Compound	Symmetry	System	Method	Remark	Result	experiment
CdTiO3	Imma	-	GW (G₀W₀@PBE)	-	calculated band gap 3.40 eV	CdTiO3 (Pnma): band gap 2.8 eV (powder, diffuse reflectance)
rock salt YTe	-	-	DFT-LDA	-	density of states within about 0.2 eV of the Fermi level 0.529 states/eV per atom; mean Fermi velocity 8.371 10⁵ m/s; shear modulus (Hill average) 28.19 GPa; Young's modulus (Hill average) 75.12 GPa; elastic constant C11 194.2 GPa; elastic constant C12 15.06 GPa	-
HfSnO4	P21/m	P21/m order with 40% unlike pairs	DFT-LDA	-	volume 11.1 Å³ per atom	-
Zn6GaAl3O12	Cm	under uniaxial strain of -1% in the [001] direction	DFT (PBE)	-	electron effective mass 0.25 electron masses	-
α-Ga2O3	-	-1% isotropic strain within the (11-20) plane	DFT (PBE)	-	volume 10.0 Å³ per atom	unstrained Ga2O3 (C2/m): volume 10.44 Å³/atom (273 K, diffraction)
B6P5N	Cm	+4.5% shear, axes [100] and [010]	DFT (PBEsol)	-	hole mass (harmonic mean over directions) 0.313 m_e; energy relative to the unstrained cell 12.21 meV/atom; shear stress 8.276 GPa	-
ScSbSeTe2	-	nanosheet, biaxial strain ε∥ = -2.4%	HSE06 hybrid DFT	-	calculated smallest direct gap 1.519 eV	-
ZrCoBi	F-43m	-	WC	-	volume 19.4 Å³ per atom	-
GeSnS2Se2	-	nanosheet	PET-OMat-S (machine-learned potential)	-	formation energy -0.25 eV per atom	-
wurtzite InSb	P63mc	+1% biaxial strain in the (10-10) plane	PET-MAD-S 1.6 (machine-learned potential)	without LO-TO splitting	highest zone-center phonon 174 cm⁻¹	unstrained InSb (zinc blende, F-43m): highest zone-centre phonon 180 cm⁻¹ (Raman spectroscopy)
chalcopyrite CuGaSe2	I-42d	under uniaxial strain of +0.5% in the [001] direction	PET-OMAD-S+D3(BJ) (machine-learned potential)	without LO-TO splitting	highest zone-center phonon 253 cm⁻¹	unstrained CuGaSe2 (I-42d): highest zone-centre phonon 257 cm⁻¹ (polarised infrared reflectivity)
WMoGeSi3	Amm2	-	optB88-vdW	doubtful	density of states within about 0.2 eV of the Fermi level 0.117 states/eV per atom	-